| formula | space group | lab value | method | volume [Å³/atom] |
|---|---|---|---|---|
| Ni7GeO16 | P-3m1 | - | r2SCAN+U+rVV10 | 9.8 |
| TlCd(NO2)3 | #146 | volume = 14.07 Å³/atom (diffraction) | r2SCAN+rVV10 | 13.5 |
| CsCl-type MgRh | #221 | volume = 14.88 Å³/atom (diffraction) | r2SCAN+rVV10 | 14.6 |
| Gd3Al | #221 | - | r²SCAN | 27.8 |
| MgHg2S3 | Imm2 | - | PBE0 | 24.8 |
| AgCu2PSe4 | #121 | - | r2SCAN+rVV10 | 21.4 |
| Cs16PbHg7I8Br24 | #8 | - | HSEsol | 43.0 |
| Sn15SiO32 | Fmmm | - | B3LYP | 12.1 |
| Li5AlCl8 | #65 | - | r2SCAN+rVV10 | 18.4 |
| MgPd8Sb2 | #71 | - | r²SCAN | 16.6 |
| FeCo5 | #65 | - | r2SCAN+rVV10 | 10.9 |
| SrCo2Ga3 | #63 | - | r²SCAN | 17.2 |
| 1T-TiS2 | - | volume = 19.14 Å³/atom (diffraction) | r2SCAN+rVV10 | 19.3 |
| U2Ru12Si7 | #174 | - | r²SCAN | 14.7 |
| La7ScTi8Sb8O48 | P312 | - | r2SCANh | 13.2 |
| Cs2KGaF6 | #225 | - | r2SCAN+rVV10 | 17.6 |
| Cu3TaSe2S2 | #35 | - | r²SCAN | 21.7 |
| Ba6RhAu3 | #14 | - | r²SCAN | 39.7 |
| Li2AgSn2 | #141 | - | r²SCAN | 21.0 |
| Th6MnTl2 | P-62m | - | revTPSS | 27.8 |
| SmFeCo | #74 | - | r²SCAN | 16.6 |
| Sc2SiTe | #166 | - | r2SCAN+rVV10 | 22.9 |
| La2GeS5 | #14 | volume = 23.47 Å³/atom (diffraction) | r²SCAN | 24.0 |
| Mo2SbS2 | #12 | Mo2SbS2 (P21/m): volume = 18.68 Å³/atom (diffraction) | r²SCAN | 21.2 |